ordered K0.5Li0.5AlS2 in P2_1, monoclinic by r2SCAN+rVV10 → magnetization M 0.00 μ_B/atom
HgCuSeBr in Pmma, orthorhombic by HSE06+D3 → calculated smallest direct gap 1.99 eV, mass density 7.03 g/cm3, E_hull (compound itself excluded from the hull) 13 meV/atom; vs measured: HgCuSeBr (orthorhombic): density = 6.9 g/cm³ (X-ray density from lattice parameters, X-ray diffraction)
Fe3Br6Cl2 in P1, triclinic by r2SCAN → volume per atom 28.3 Å3/atom
Pb6Te5I2 in P1, triclinic by PBEsol → volume per atom 36.2 Å3/atom
LiPO2F2 in C2/m by rev-vdW-DF2 → mass density 2.02 g/cm3, E_hull (compound itself excluded from the hull) -20 meV/atom
rhombohedral CsGeCl3 in R3m by r2SCAN+rVV10 → magnetization M 0.00 μ_B/atom
CeCu2Ge2 in I4/mmm by PBE → formation energy per atom -0.50 eV per atom
Ga2Dy3 in P4/mbm, tetragonal, treated as non-magnetic by PBE → mass density 8.24 g/cm3, DOS at the Fermi level 0.89 per eV per atom
Ba2CaMoO6 in Fm-3m by PBE → volume per atom 15.1 Å3/atom; vs measured: volume = 14.71 Å³/atom (diffraction)
α-B2O3 in P3_121, trigonal by HSE06 → formation energy per atom -2.47 eV per atom; vs measured: formation enthalpy = -1273.5 kJ/mol (hexagonal, 298 K)
Ir2RhMnSi2 in P2_1/m, monoclinic by r2SCAN → maximum magnetic moment on an individual atom 3.90 μB, magnetisation μ_0M 0.00 T, magnitude of the spin polarisation P at the Fermi energy 0.0 %, magnetic energy difference ΔE = E_other − E_FM (lowest-energy other order) -39.7 meV per magnetic atom
RhNaO3 in Pnma, orthorhombic by r2SCAN → mass density 5.46 g/cm3, E_hull (compound itself excluded from the hull) 98 meV/atom, cohesion energy 4.04 eV per atom, DOS at the Fermi level 0.45 per eV per atom
Sn2InRb in P2_12_12_1, orthorhombic by r2SCAN → volume per atom 33.4 Å3/atom
Li2GeO3 in Cmc21 by HSE06 → calculated smallest direct gap 5.78 eV, mass density 3.50 g/cm3, E_hull (compound itself excluded from the hull) -37 meV/atom; vs measured: optical gap = 6.0 eV, density = 3.53 g/cm³ (orthorhombic)
Li2WSiO6 in R3 by r2SCAN → volume per atom 8.9 Å3/atom
FeMnCsSb2 in Cmmm, orthorhombic by r2SCAN → magnetization M 0.00 μ_B/atom
CaBi3 in Cmcm by r2SCAN → formation energy per atom -0.41 eV per atom
VCaBaO4 in P4/nmm, tetragonal by r2SCAN+U → volume per atom 13.7 Å3/atom
CrCs3O4Cl in I4/mcm, tetragonal by r2SCAN → volume per atom 26.5 Å3/atom
CuRb2Cl4 in I4/mmm, tetragonal by r2SCAN+rVV10 → mass density 3.32 g/cm3, E_hull (compound itself excluded from the hull) 12 meV/atom, cohesion energy 3.26 eV per atom, DOS at the Fermi level 0.13 per eV per atom
VFeO4-I by r2SCAN+U → volume per atom 13.0 Å3/atom; vs measured: volume = 12.85 Å³/atom (diffraction)
CuCs5O3 in P4/mmm, tetragonal by PBE → formation energy per atom -0.92 eV per atom
Ti2Ca3O7 in I4/mmm, tetragonal by HSE06 → formation energy per atom -3.19 eV per atom; vs measured: Ti2Ca3O7 (Cmc21): formation enthalpy = -3950.5 kJ/mol (298 K)
SrGaGeH in P3m1 by HSE06 with spin-orbit coupling → calculated bandgap 0.95 eV